First-principles data

In experiments on Mg2La (Fd-3m), the volume is 28.27 Å³/atom (diffraction). Within PET-OMAD-S (machine-learned potential), C15 Mg2La (Fd-3m) is found to have a volume per atom of 27.3 Å3/atom. NbRh (Pmma) was studied in PET-OMAD-S (machine-learned potential), where its formation enthalpy equals -0.41 eV/atom. 1T-HfSe2 was studied in MACE-MPA-0+D3(BJ) (machine-learned potential), where its compression modulus equals 31 GPa. La2CoHfO6 (Fm-3m) (lattice fixed to that of La2CoTiO6) was studied in PBEsol, where its magnetic moment per atom equals 0.09 μB per atom.